Computed values

[PBEsol] fcc Rh(111) slab, 6.6 Å slab: work function φ = 5.21 eV [experiment: work function 5.4 eV (fcc, (111) face)]
[LDA] PdCrO2 (space group C2/m, No. 12), neutral boron interstitial (B_i), 32 atoms per supercell: maximum host-atom displacement = 1.530 Å
[MACE-MPA-0 (machine-learned potential)] η-TiNi3: volume per atom = 11.8 Å³ per atom [experiment: volume 11.67 Å³/atom (diffraction)]
[PBE+D3(BJ)] PbSiO3 (space group Pm-3m, No. 221), fluorine replacing oxygen (F_O), 1 of 24 replaced (remark: doubtful: it includes the strain energy of another functional's geometry): substitution energy = 0.71 eV
[PBEsol] Ge2SiC (space group P3m1), (11-20) surface, 8.8 Å film: EA = 4.46 eV
[HSE06@PBE] SnSi3 (space group Cmcm), (001) surface, 8.0 Å film, hydrogen-capped: theoretical band-gap energy = 1.78 eV
[PBE+D3] Li (space group Im-3m): volume per atom = 19.0 Å³ per atom [experiment: volume 21.61 Å³/atom (293 K, diffraction)]
[PBE] Al2Ga4P3As3 (space group P1): volume per atom = 22.4 Å³ per atom
[PBEsol] α-CuInSe2: volume per atom = 24.1 Å³ per atom [experiment: volume 24.26 Å³/atom (diffraction)]
[r2SCAN+D3(BJ)] cinnabar (HgS) (space group P3221, No. 154), aluminum replacing mercury (Al_Hg), 16.7% Al doping (remark: doubtful): relative variation of the volume per atom = -12.11 %
[PBE] cubic TiS2(001) slab (space group Fd-3m, No. 227), 12.0 Å slab: work function φ = 5.79 eV
[PBEsol] B19 TiPt: formation enthalpy = -0.95 eV atom⁻¹
[PBE] ordered Hf0.5Ti0.5N (space group P4/mmm, No. 123), neutral hafnium vacancy (V_Hf), 32 atoms per supercell: D(E) averaged from about 0.4 eV below to about 0.4 eV above E_F = 0.375 states/eV per atom
[PBEsol] CoNiSi4 (space group R-3m), Zn substituting for Si (4-fold site), 1 in 16: D(E) averaged from about 0.4 eV below to about 0.4 eV above E_F = 0.258 states/eV per atom
[PBE+D3(BJ)] SnPtS2Se2 (space group P3m1), Bi substituting for Pt (site 2 of 2), 25% Bi (remark: doubtful): net magnetic moment of the simulation cell (spin only) = 0.117 μB, largest atomic spin magnetic moment = 0.056 μB
[PBE] TiTaW2(010) slab (space group Cmm2, No. 35), 6.9 Å slab: theoretical band-gap energy = 0.00 eV